Simulation summary

Calculations on TiMo₂Co (Imm2) with r2SCAN meta-GGA yield a lattice parameter along the a axis of 3.157 angstrom, a cell length b of 4.362 angstrom, a unit-cell edge length c of 8.466 angstrom, a density of 8.509 g cm⁻³ and a ⟨dNN⟩ of 2.617 angstrom. With r2SCAN meta-GGA, we obtain for YBi3O4Se2 (Amm2) (+1% biaxial strain in the (001) plane) a lattice parameter along the a axis of 5.529 angstrom, a cell length b of 5.529 angstrom, a unit-cell edge length c of 12.15 angstrom, a density of 8.385 g cm⁻³, a ⟨dNN⟩ of 2.477 angstrom and a shortest Se–X distance (X in the first shell) of 3.215 angstrom. Measurements on MgTiO3 (LiNbO3-type, R3c) find a = 5.077, c = 13.716 Å (quenched from 21 GPa and 1600 °C, measured at ambient pressure, powder X-ray diffraction). Measurements on unstrained MgTiO3 (hexagonal, R-3) find a density of 3.91 g/cm³. Calculations on LiNbO3-type MgTiO₃ (R3c) (under uniaxial strain of -1% in the [112̄0] direction) with r2SCAN meta-GGA yield a lattice parameter along the a axis of 5.070 angstrom, a unit-cell edge length c of 13.77 angstrom, a density of 3.932 g cm⁻³, a ⟨dNN⟩ of 1.884 angstrom, a shortest Mg–X distance (X in the first shell) of 2.032 angstrom and a longest Mg bond length in the first coordination shell of 2.142 angstrom. Calculations on Mg₂Al₂S₃Te₂ (P3̄m1) (under biaxial strain of -1.6% in the (0001) plane) with HSE06+D3 yield a lattice parameter along the a axis of 3.866 angstrom, a unit-cell edge length c of 16.22 angstrom, a density of 3.592 g cm⁻³, a ⟨dNN⟩ of 2.407 angstrom, a shortest Al–X distance (X in the first shell) of 2.161 angstrom and a longest Al bond length in the first coordination shell of 2.161 angstrom. When AgAlO2 (Pna21) is measured, a = 5.431, b = 6.98, c = 5.375 Å (diffraction, on the paper's own axes). With r2SCAN meta-GGA, we obtain for orthorhombic AgAlO₂ a lattice parameter along the a axis of 5.393 angstrom, a cell length b of 6.970 angstrom, a unit-cell edge length c of 5.419 angstrom, a density of 5.441 g cm⁻³, a ⟨dNN⟩ of 1.904 angstrom and a shortest O–X distance (X in the first shell) of 1.755 angstrom. Calculations on LaNiGa₃ (I4mm) with r2SCAN meta-GGA yield a lattice parameter along the a axis of 4.279 angstrom, a unit-cell edge length c of 10.23 angstrom, a density of 7.213 g cm⁻³ and a ⟨dNN⟩ of 2.539 angstrom. With r2SCAN meta-GGA, we obtain for TaNbCN (Pmma) a lattice parameter along the a axis of 5.465 angstrom, a cell length b of 3.034 angstrom, a unit-cell edge length c of 5.240 angstrom, a density of 11.46 g cm⁻³ and a ⟨dNN⟩ of 2.210 angstrom. Experimentally, Mg2V2O7 (P-1) has a = 4.928, b = 5.416, c = 10.67 Å (powder X-ray diffraction, on the paper's own axes) and a density of 3.1 g/cm³ (triclinic). Calculations on beta-Mg₂V₂O₇ with r2SCAN meta-GGA yield a lattice parameter along the a axis of 4.930 angstrom, a cell length b of 5.407 angstrom, a unit-cell edge length c of 10.59 angstrom, a density of 3.285 g cm⁻³, a ⟨dNN⟩ of 1.757 angstrom and a shortest O–X distance (X in the first shell) of 1.632 angstrom. Experimentally, CeO2 (Fm-3m) has a = 5.409 Å (powder, minor phase in V-Ti-Cr-Fe alloy, XRD Rietveld refinement) and a density of 7132 kg/m³ (296 K). Calculations on ceria (CeO2) (Fm-3m) with r2SCAN meta-GGA yield a lattice parameter along the a axis of 5.435 angstrom, a density of 7.121 g cm⁻³, a ⟨dNN⟩ of 2.353 angstrom, a shortest O–X distance (X in the first shell) of 2.353 angstrom and a longest O bond length in the first coordination shell of 2.353 angstrom. With DFT (PBEsol), we obtain for WPt₂Cu (P4/mmm) a lattice parameter along the a axis of 2.765 angstrom, a unit-cell edge length c of 7.416 angstrom, a density of 18.67 g cm⁻³ and a ⟨dNN⟩ of 2.678 angstrom. Experimentally, CsBr (Pm-3m) has a = 4.29 Å (cubic CsCl type, quoted experimental value) and a density of 4.44 g/cm³ (Tl-activated scintillator). With r2SCAN meta-GGA, we obtain for CsCl-type CsBr (Pm-3m) a lattice parameter along the a axis of 4.325 angstrom, a density of 4.367 g cm⁻³, a ⟨dNN⟩ of 3.746 angstrom and a minimum pair distance r_min around Cs sites of 3.746 angstrom. In the lab, YSi2 (I41/amd) shows a = 4.04, c = 13.42 Å (alpha-ThSi2 type) and a density of 4.39 g/cm³ (tetragonal, theoretical density). With DFT (PBEsol), we obtain for ThSi2-type YSi2 (I41/amd) a lattice parameter along the a axis of 3.912 angstrom, a unit-cell edge length c of 14.68 angstrom, a density of 4.289 g cm⁻³ and a ⟨dNN⟩ of 2.562 angstrom. With r2SCAN meta-GGA, we obtain for In₄NP₃ (R3m) a lattice parameter along the a axis of 4.022 angstrom, a unit-cell edge length c of 39.56 angstrom, a density of 5.090 g cm⁻³, a ⟨dNN⟩ of 2.408 angstrom, a shortest P–X distance (X in the first shell) of 2.505 angstrom and a longest P bond length in the first coordination shell of 2.553 angstrom. In the lab, ScF3 (Pm-3m) shows a = 4.01 Å (cubic, A-site-vacant perovskite) and a density of 2.5 g/cm³. With r2SCAN meta-GGA, we obtain for ScF₃ (Pm3̄m) a lattice parameter along the a axis of 4.030 angstrom, a density of 2.586 g cm⁻³, a ⟨dNN⟩ of 2.015 angstrom and an average distance between Sc and its 6 nearest neighbours of 2.015 angstrom. With r2SCAN meta-GGA, we obtain for InAl₂BN₄ (P4̄2m) (under uniaxial strain of +1.2% in the [001] direction) a lattice parameter along the a axis of 4.365 angstrom, a unit-cell edge length c of 4.324 angstrom, a density of 4.749 g cm⁻³, a ⟨dNN⟩ of 1.781 angstrom, a shortest N–X distance (X in the first shell) of 1.666 angstrom and a longest N bond length in the first coordination shell of 1.666 angstrom. Calculations on K₂ThPbSeS₃ (Pm) with r2SCAN meta-GGA yield a lattice parameter along the a axis of 7.458 angstrom, a cell length b of 4.296 angstrom, a unit-cell edge length c of 7.764 angstrom, a density of 4.873 g cm⁻³, a ⟨dNN⟩ of 2.937 angstrom and a β (conventional cell) of 108.4 deg. Experimentally, NiP2 (C2/c) has a = 6.374, b = 5.616, c = 5.629 Å (single crystal, 100 K, single-crystal X-ray diffraction, on the paper's own axes). Experimentally, unstrained NiP2 (C2/c) has a density of 4.62 g/cm³. With r2SCAN meta-GGA, we obtain for monoclinic NiP₂ (under biaxial strain of +1.5% in the (010) plane) a lattice parameter along the a axis of 6.557 angstrom, a cell length b of 5.538 angstrom, a unit-cell edge length c of 5.675 angstrom, a density of 4.453 g cm⁻³, a ⟨dNN⟩ of 2.197 angstrom and a shortest P–X distance (X in the first shell) of 2.197 angstrom. Calculations on Ga₂AlAsSb₂ (I4̄m2) (under uniaxial strain of -2% in the [110] direction) with DFT (PBEsol) yield a lattice parameter along the a axis of 5.279 angstrom, a unit-cell edge length c of 9.095 angstrom, a density of 6.356 g cm⁻³, a ⟨dNN⟩ of 2.718 angstrom, a shortest Ga–X distance (X in the first shell) of 2.704 angstrom and a longest Ga bond length in the first coordination shell of 2.863 angstrom. With r2SCAN meta-GGA, we obtain for SrYAl₄ (F4̄3m) a lattice parameter along the a axis of 8.037 angstrom, a density of 3.639 g cm⁻³, a ⟨dNN⟩ of 2.998 angstrom, a shortest Al–X distance (X in the first shell) of 2.830 angstrom and a longest Al bond length in the first coordination shell of 2.853 angstrom. As measured, MgO (Fm-3m) has a density of 3.58 g/cm³ (Irtran 5). With HSE06 hybrid DFT, we obtain for MgO (P42/mnm) a lattice parameter along the a axis of 5.505 angstrom, a unit-cell edge length c of 3.261 angstrom, a density of 2.709 g cm⁻³ and a ⟨dNN⟩ of 1.951 angstrom. With r2SCAN meta-GGA, we obtain for Sn₂GeSi (Pmm2) (under uniaxial strain of -2.25% in the [010] direction) a lattice parameter along the a axis of 4.248 angstrom, a cell length b of 4.201 angstrom, a unit-cell edge length c of 6.166 angstrom, a density of 5.104 g cm⁻³, a ⟨dNN⟩ of 2.548 angstrom and a shortest Sn–X distance (X in the first shell) of 2.588 angstrom. As measured, WSnO4 (Pnna) has a = 5.627, b = 11.649, c = 4.997 Å (diffraction, on the paper's own axes). Calculations on WSnO₄ (Pnna) with HSE06 hybrid DFT yield a lattice parameter along the a axis of 5.652 angstrom, a cell length b of 11.70 angstrom, a unit-cell edge length c of 5.032 angstrom, a density of 7.314 g cm⁻³, a ⟨dNN⟩ of 1.881 angstrom and a shortest Sn–X distance (X in the first shell) of 2.184 angstrom. Calculations on Mg₂CdSe₂Te (Cmc2₁) with r2SCAN meta-GGA yield a lattice parameter along the a axis of 13.13 angstrom, a cell length b of 7.532 angstrom, a unit-cell edge length c of 7.092 angstrom, a density of 4.228 g cm⁻³, a ⟨dNN⟩ of 2.629 angstrom and a shortest Mg–X distance (X in the first shell) of 2.577 angstrom. Calculations on LaAlGe (P6̄m2) with DFT (PBEsol) yield a lattice parameter along the a axis of 4.286 angstrom, a unit-cell edge length c of 4.301 angstrom, a density of 5.787 g cm⁻³ and a ⟨dNN⟩ of 2.743 angstrom. Calculations on Ti2Ga (I4/mmm) with r2SCAN meta-GGA yield a lattice parameter along the a axis of 3.186 angstrom, a unit-cell edge length c of 9.561 angstrom, a density of 5.662 g cm⁻³ and a ⟨dNN⟩ of 2.746 angstrom. With r2SCAN meta-GGA, we obtain for V₂Rh₃ (Immm) (at a pressure of 12 GPa) a lattice parameter along the a axis of 2.686 angstrom, a cell length b of 3.521 angstrom, a unit-cell edge length c of 13.71 angstrom, a density of 10.52 g cm⁻³, a ⟨dNN⟩ of 2.551 angstrom and a shortest V–X distance (X in the first shell) of 2.528 angstrom. With r2SCAN+D3(BJ), we obtain for Sn₂Pt₂S₆TeSe (Cm) a lattice parameter along the a axis of 11.52 angstrom, a cell length b of 7.387 angstrom, a unit-cell edge length c of 8.514 angstrom, a density of 6.316 g cm⁻³, a ⟨dNN⟩ of 2.454 angstrom and a β (conventional cell) of 131.8 deg. With r2SCAN meta-GGA, we obtain for InGaBP₃ (Cm) a lattice parameter along the a axis of 12.41 angstrom, a cell length b of 3.684 angstrom, a unit-cell edge length c of 5.406 angstrom, a density of 4.300 g cm⁻³, a ⟨dNN⟩ of 2.151 angstrom and a β (conventional cell) of 115.8 deg. Calculations on TiIrCoGe (I-4m2) with r2SCAN meta-GGA yield a lattice parameter along the a axis of 3.873 angstrom, a unit-cell edge length c of 7.089 angstrom, a density of 11.61 g cm⁻³, a ⟨dNN⟩ of 2.625 angstrom, a shortest Ti–X distance (X in the first shell) of 2.625 angstrom and a longest Ti bond length in the first coordination shell of 2.739 angstrom. With HSE06 hybrid DFT, we obtain for Ga₅AlP₂As₄ (R3) (under uniaxial strain of +2.4% in the [11̄00] direction) a lattice parameter along the a axis of 6.962 angstrom, a unit-cell edge length c of 19.48 angstrom, a density of 4.562 g cm⁻³, a ⟨dNN⟩ of 2.413 angstrom, a shortest P–X distance (X in the first shell) of 2.388 angstrom and a longest P bond length in the first coordination shell of 2.414 angstrom. Calculations on In5PAs2Sb2 (C2/m) with DFT (PBEsol) yield a lattice parameter along the a axis of 13.56 angstrom, a cell length b of 3.990 angstrom, a unit-cell edge length c of 10.42 angstrom, a density of 6.895 g cm⁻³, a ⟨dNN⟩ of 2.806 angstrom and a β (conventional cell) of 121.5 deg. Experiment gives YMn2Ge2 (I4/mmm) a = 3.984 Å (293 K, neutron powder diffraction) and a density of 6.63 g/cm³ (ThCr2Si2 type, powder, 293 K, from lattice constants, neutron diffraction). Calculations on YMn2Ge2 (I4/mmm) with DFT (PBEsol) yield a lattice parameter along the a axis of 3.887 angstrom, a unit-cell edge length c of 10.66 angstrom, a density of 7.097 g cm⁻³, a ⟨dNN⟩ of 2.517 angstrom and an average distance between Mn and its 4 nearest neighbours of 2.388 angstrom.